Crystal & Space group & Method & Remark & Result & measured \\
\hline
TiO$_2$ & I4/mmm & HSE06 & - & theoretical least direct gap 3.92 eV; density 3.76 g/cm³; energy above competing phases 49 meV/atom & TiO2 (anatase, I41/amd): smallest direct gap 3.5 eV; TiO2 (rutile, P42/mnm): density 4.24 g/cm³ (specific gravity of mineral) \\
CrSi$_2$O$_7$ & C2 & HSE06 & - & theoretical least direct gap 4.22 eV & - \\
GeSi$_3$H$_2$Br$_2$ & Pm & HSE06 & - & theoretical least direct gap 2.45 eV; theoretical band gap with spin-orbit coupling 2.25 eV & - \\
ZrSn$_2$O$_6$ & Pbcn & HSE06 & - & theoretical least direct gap 4.33 eV & - \\
Rb$_3$Rh$_2$I$_9$ & R3m & HSE06 & - & theoretical least direct gap 1.89 eV; theoretical band gap with spin-orbit coupling 1.52 eV & - \\
NaInO$_2$ & R-3m & HSE06 & - & theoretical least direct gap 3.67 eV; theoretical band gap with spin-orbit coupling 3.59 eV & band gap 3.9 eV (powder), optical gap 3.85 eV (from a Tauc plot, at an unstated temperature, by diffuse reflectance, on a powder) \\
BaYCuSe3 & Pnma & HSE06 & - & theoretical least direct gap 1.62 eV & - \\
NaLiMgSiTe$_4$ & Pc & HSE06 & - & theoretical least direct gap 2.72 eV; theoretical band gap with spin-orbit coupling 2.37 eV & - \\
Be$_2$SnSiN$_4$ & I-4 & r2SCAN & - & theoretical least direct gap 3.49 eV & - \\
KGaPo$_2$ & I4/mcm & HSE06 & - & theoretical least direct gap 1.23 eV; theoretical band gap with spin-orbit coupling 0.42 eV; density 6.21 g/cm³; energy above competing phases -41 meV/atom & - \\
Tl$_2$Ti$_2$O$_5$ & C2/m & r²SCAN+U+rVV10 & - & theoretical least direct gap 2.75 eV & - \\
GeAs2O7 & Pa-3 & HSE06 & - & theoretical least direct gap 4.31 eV; theoretical band gap with spin-orbit coupling 4.31 eV & - \\
NdGaO$_3$ & Pnma & HSE06 & 4f levels left out & theoretical least direct gap 5.63 eV & smallest direct gap 6.29 eV (generalized ellipsometry) \\
Mn$_3$In$_2$Cl$_8$ & P6$_3$/mmc & HSE06 & - & theoretical least direct gap 3.65 eV & - \\
SrBAsO$_5$ & P3$_1$ & r2SCAN & - & theoretical least direct gap 4.51 eV & - \\
B$_2$S$_3$ & Cc & HSE06 & - & theoretical least direct gap 3.30 eV & - \\